DFT results

Formula  Symmetry  Method  Remark  Result  measured
tetragonal calcium silver indium silicide (CaAgInSi₂)  I4̄m2  MACE-MPA-0 (machine-learned potential)  -  shear modulus (Hill average) 14.46 GPa; Young's modulus (Hill average) 40.17 GPa; elastic constant C11 88.85 GPa; elastic constant C12 33.21 GPa; elastic constant C13 48.05 GPa; elastic constant C33 116.3 GPa  -
ordered Sr$_{0.5}$Ca$_{0.5}$RuGe  P4mm, no. 99  PET-OMAD-S (machine-learned potential)  -  shear modulus (Hill average) 36.31 GPa; Young's modulus (Hill average) 88.80 GPa; elastic constant C11 140.7 GPa; elastic constant C12 38.37 GPa; elastic constant C13 32.11 GPa; elastic constant C33 52.14 GPa  -
TaIrSi  F-43m  BLYP  -  shear modulus (Hill average) 79.46 GPa; Young's modulus (Hill average) 210.3 GPa; elastic constant C11 275.8 GPa; elastic constant C12 160.3 GPa; elastic constant C44 98.43 GPa  -
ZnBe$_{3}$S$_{3}$Se  P3m1, no. 156  MACE-MPA-0 (machine-learned potential)  -  shear modulus (Hill average) 43.47 GPa; Young's modulus (Hill average) 110.9 GPa; elastic constant C11 132.3 GPa; elastic constant C12 50.84 GPa; elastic constant C13 46.61 GPa; elastic constant C33 197.6 GPa  -
Hg$_{3}$Cd$_{2}$BeTe$_{6}$  P3m1, no. 156  DFT-PBEsol  -  shear modulus (Hill average) 14.68 GPa; Young's modulus (Hill average) 39.55 GPa; elastic constant C11 63.10 GPa; elastic constant C12 32.83 GPa; elastic constant C13 30.02 GPa; elastic constant C33 77.72 GPa  -
Hf$_{2}$CTe  R$\bar{3}$m, no. 166  PET-MAD-S 1.6 (machine-learned potential)  -  shear modulus (Hill average) 101.8 GPa; Young's modulus (Hill average) 245.2 GPa; elastic constant C11 269.6 GPa; elastic constant C12 64.89 GPa; elastic constant C13 68.41 GPa; elastic constant C33 304.1 GPa  -
Ag5Cu  Pmmm  EAM (force field)  -  shear modulus (Hill average) 33.52 GPa; Young's modulus (Hill average) 91.45 GPa; Poisson's ratio (Hill average) 0.364; longitudinal speed of sound in a polycrystal 3.924 km/s; transverse speed of sound in a polycrystal 1.815 km/s; elastic Debye temperature 239.6 K  -
CdHg3Zn4Te8  P3m1  PET-OMat-S+D3(BJ) (machine-learned potential)  -  shear modulus (Hill average) 15.61 GPa; Young's modulus (Hill average) 41.80 GPa; elastic constant C11 63.43 GPa; elastic constant C12 35.02 GPa; elastic constant C13 28.72 GPa; elastic constant C33 77.98 GPa  -
ordered In$_{0.25}$Al$_{0.75}$Sb$_{0.75}$As$_{0.25}$  P3m1, no. 156  BEEF-vdW  -  shear modulus (Hill average) 25.16 GPa; Young's modulus (Hill average) 63.94 GPa; elastic constant C11 81.67 GPa; elastic constant C12 33.23 GPa; elastic constant C13 21.93 GPa; elastic constant C33 100.6 GPa  -
Ca2AgAs  Fm-3m  MACE-MPA-0 (machine-learned potential)  -  shear modulus (Hill average) 16.52 GPa; Young's modulus (Hill average) 43.43 GPa; elastic constant C11 75.04 GPa; elastic constant C12 20.96 GPa; elastic constant C44 11.75 GPa; Poisson's ratio (Hill average) 0.314  -
InAlSi$_{2}$O$_{7}$  C2, no. 5  MACE-MPA-0 (machine-learned potential)  -  shear modulus (Hill average) 67.06 GPa; Young's modulus (Hill average) 177.0 GPa; Poisson's ratio (Hill average) 0.320; longitudinal speed of sound in a polycrystal 7.726 km/s; transverse speed of sound in a polycrystal 3.975 km/s; elastic Debye temperature 595.5 K  -
trigonal RbScGeCl₆  P312  GAM  -  shear modulus (Hill average) 5.62 GPa; Young's modulus (Hill average) 15.16 GPa; elastic constant C11 32.70 GPa; elastic constant C12 21.96 GPa; elastic constant C13 11.70 GPa  -
cubic strontium fluoride  Fm$\bar{3}$m, no. 225  DFT-PBEsol  -  shear modulus (Hill average) 34.46 GPa; Young's modulus (Hill average) 89.44 GPa; elastic constant C11 125.5 GPa; elastic constant C12 47.81 GPa; elastic constant C44 31.80 GPa; Poisson's ratio (Hill average) 0.298  shear modulus = 35 GPa, Young's modulus = 90 GPa, C11 = 123.5 GPa (fluorite, single crystal, 300 K, ultrasonic), C12 = 45 GPa (cubic, single crystal, 298 K), C44 = 31.7 GPa, Poisson's ratio = 0.288 (260 K, Hill average of single-crystal elastic constants)
SrMgIn2  Fm-3m  DFT-PBEsol  -  shear modulus (Hill average) 14.33 GPa; Young's modulus (Hill average) 38.04 GPa; elastic constant C11 55.22 GPa; elastic constant C12 27.48 GPa; elastic constant C44 14.64 GPa; Poisson's ratio (Hill average) 0.327  -
ordered CuIn$_{0.5}$Ga$_{0.5}$TeSe  Fmm2, no. 42  SevenNet-l3i5 (machine-learned potential)  -  shear modulus (Hill average) 19.84 GPa; Young's modulus (Hill average) 52.88 GPa; Poisson's ratio (Hill average) 0.333; longitudinal speed of sound in a polycrystal 3.745 km/s; transverse speed of sound in a polycrystal 1.874 km/s; elastic Debye temperature 209.6 K  -
Hg$_{2}$MgSSe$_{2}$  Cmc2$_{1}$, no. 36  PET-OMat-S (machine-learned potential)  -  shear modulus (Hill average) 14.93 GPa; Young's modulus (Hill average) 40.39 GPa; Poisson's ratio (Hill average) 0.353; longitudinal speed of sound in a polycrystal 3.288 km/s; transverse speed of sound in a polycrystal 1.568 km/s; elastic Debye temperature 172.8 K  -
CoSnO2  P63/mmc  PET-OMat-S (machine-learned potential)  -  shear modulus (Hill average) 49.93 GPa; Young's modulus (Hill average) 133.0 GPa; elastic constant C11 230.9 GPa; elastic constant C12 70.68 GPa; elastic constant C13 71.40 GPa; elastic constant C33 309.8 GPa  -
Sc2Hf3N4  P-3m1  DFT-PBEsol  -  shear modulus (Hill average) 119.4 GPa; Young's modulus (Hill average) 301.3 GPa; elastic constant C11 418.1 GPa; elastic constant C12 93.95 GPa; elastic constant C13 117.5 GPa; elastic constant C33 401.3 GPa  -
AuPtLa$_{2}$  P4/mmm, no. 123  PET-OMat-S (machine-learned potential)  -  shear modulus (Hill average) 15.32 GPa; Young's modulus (Hill average) 42.95 GPa; elastic constant C11 101.6 GPa; elastic constant C12 57.10 GPa; elastic constant C13 58.20 GPa; elastic constant C33 102.7 GPa  -
Mn$_{3}$Co$_{2}$O$_{8}$  P6$_{3}$mc, no. 186  DFT-PBEsol  not the ground state  shear modulus (Hill average) 86.06 GPa; Young's modulus (Hill average) 226.3 GPa; elastic constant C11 362.6 GPa; elastic constant C12 165.3 GPa; elastic constant C13 139.1 GPa; elastic constant C33 256.3 GPa  -
Ca$_{3}$STe$_{2}$  P$\bar{3}$m1, no. 164  DFT-PBEsol  -  shear modulus (Hill average) 29.41 GPa; Young's modulus (Hill average) 72.76 GPa; elastic constant C11 81.80 GPa; elastic constant C12 25.13 GPa; elastic constant C13 31.25 GPa  -
Zn$_{2}$Hg$_{4}$S$_{3}$Se$_{3}$  P3m1, no. 156  MACE-MPA-0 (machine-learned potential)  -  shear modulus (Hill average) 14.62 GPa; Young's modulus (Hill average) 39.64 GPa; elastic constant C11 62.65 GPa; elastic constant C12 37.75 GPa; elastic constant C13 31.38 GPa; elastic constant C33 89.57 GPa  -
Mg2ZnHg3Se3Te3  Cm  PET-MAD-S 1.6 (machine-learned potential)  -  shear modulus (Hill average) 15.82 GPa; Young's modulus (Hill average) 42.26 GPa; Poisson's ratio (Hill average) 0.335; longitudinal speed of sound in a polycrystal 3.238 km/s; transverse speed of sound in a polycrystal 1.612 km/s; elastic Debye temperature 172.7 K  -
Sr$_{2}$AgBr$_{5}$  C2/c, no. 15  DFT-PBEsol  -  shear modulus (Hill average) 10.73 GPa; Young's modulus (Hill average) 29.03 GPa; Poisson's ratio (Hill average) 0.352; longitudinal speed of sound in a polycrystal 3.087 km/s; transverse speed of sound in a polycrystal 1.474 km/s  -
tetragonal Cs₂TaSBr₅  I4mm  DFT-PBEsol  -  shear modulus (Hill average) 6.18 GPa; Young's modulus (Hill average) 15.73 GPa; elastic constant C11 23.97 GPa; elastic constant C12 4.76 GPa; elastic constant C13 7.59 GPa  -
Ir$_{3}$WO$_{8}$  R$\bar{3}$, no. 148  PET-MAD-S 1.6 (machine-learned potential)  -  shear modulus (Hill average) 151.1 GPa; Young's modulus (Hill average) 379.7 GPa; elastic constant C11 493.4 GPa; elastic constant C12 129.0 GPa; elastic constant C13 177.9 GPa; elastic constant C33 390.1 GPa  -
Cs4TlI5  I4  PET-OMat-S (machine-learned potential)  -  shear modulus (Hill average) 3.80 GPa; Young's modulus (Hill average) 9.86 GPa; elastic constant C11 17.85 GPa; elastic constant C12 5.08 GPa; elastic constant C13 2.67 GPa; elastic constant C33 16.70 GPa  -
LuSi$_{2}$NbO$_{8}$  I$\bar{4}$m2, no. 119  DFT-PBEsol  -  shear modulus (Hill average) 99.72 GPa; Young's modulus (Hill average) 258.9 GPa; elastic constant C11 398.7 GPa; elastic constant C12 63.07 GPa; elastic constant C13 138.6 GPa  -
In2BP3  Imm2  MACE-MPA-0+D3(BJ) (machine-learned potential)  -  shear modulus (Hill average) 25.78 GPa; Young's modulus (Hill average) 69.37 GPa; Poisson's ratio (Hill average) 0.346; Vickers hardness (empirical estimate) 3.892 GPa; longitudinal speed of sound in a polycrystal 4.885 km/s; transverse speed of sound in a polycrystal 2.373 km/s  -
AuIr$_{2}$Y$_{3}$  P4/mmm, no. 123  MACE-MPA-0 (machine-learned potential)  -  shear modulus (Hill average) 35.71 GPa; Young's modulus (Hill average) 96.48 GPa; elastic constant C11 145.3 GPa; elastic constant C12 92.39 GPa; elastic constant C13 88.00 GPa; elastic constant C33 143.1 GPa  -
SnRu$_{2}$MnSc$_{2}$  P$\bar{3}$m1, no. 164  MACE-MPA-0 (machine-learned potential)  -  shear modulus (Hill average) 74.34 GPa; Young's modulus (Hill average) 186.8 GPa; elastic constant C11 218.7 GPa; elastic constant C12 63.13 GPa; elastic constant C13 78.94 GPa; elastic constant C33 281.1 GPa  -
AuCu$_{3}$Sb$_{8}$  C2/m, no. 12  SevenNet-0 (machine-learned potential)  doubtful: it relaxed to a cell whose proportions differ from the given one's by over 8%  shear modulus (Hill average) 11.71 GPa; Young's modulus (Hill average) 33.10 GPa; highest zone-centre vibration of the computed cell 179.9 cm⁻¹; Poisson's ratio (Hill average) 0.413; longitudinal speed of sound in a polycrystal 3.170 km/s; transverse speed of sound in a polycrystal 1.220 km/s  -